DFT results

SevenNet-0 (machine-learned potential) run on N6Nb5Ti [Cmmm] finished: ΔE_f = -1.09 eV per atom
PBE+D3(BJ) run on ReS2Te2V [P-6m2], +1.5% biaxial strain in the (0001) plane, other dimensions held finished: average distance from each atom to its closest neighbor = 2.545 Å, minimum distance from Te to its nearest neighbors = 2.708 Å, distance from Te to its farthest first-shell neighbor = 2.708 Å
GGA-PBEsol run on A-type Y2O3 [P-3m1], -2% biaxial strain in the (10-10) plane (remark: without LO-TO splitting) finished: maximum zone-center phonon frequency (no LO-TO splitting) = 516 1/cm [expt.: unstrained Y2O3 (Ia-3): highest zone-centre phonon = 592 cm⁻¹ (powder, Raman)]
HSE06@PBE run on BiSb3Se2Te4 [Cm] (remark: doubtful: the gap is so narrow that the bands may be crossed or inverted) finished: calculated smallest direct gap = 0.079 eV
PET-OMat-S (machine-learned potential) run on Cd2Zr [Fd-3m], on the lattice of ZrZn2 finished: bulk modulus = 250 GPa
DFT-LDA run on α-SnCN2H5I3 [Amm2], -1.5% uniaxial strain along [010] finished: average volume per atom = 19.4 Å^3/atom [expt.: unstrained SnCN2H5I3 (Amm2): volume = 21.13 Å³/atom (340 K, diffraction)]
GGA-PBE run on Co2Fe3Pd [P4/mmm] finished: magnetic moment = 2.00 μ_B/atom
PET-OMAD-S (machine-learned potential) run on As3Ga4P [R3m] finished: average volume per atom = 22.0 Å^3/atom
DFT-LDA run on CsPt2Se3 [R-3m], +1% biaxial strain in the (10-10) plane finished: calculated E_gap = 0.88 eV
HSE run on K2TaVO6 [Fm-3m], on the lattice of K2TaNbO6 finished: calculated smallest direct gap = 1.615 eV
GGA-PBEsol run on tetragonal YOCl [P4/nmm], +4.5% biaxial strain in the (110) plane, other dimensions held finished: calculated smallest direct gap = 4.666 eV
PBE+U run on Ba2FeMnO5 [Fmmm] finished: average volume per atom = 15.7 Å^3/atom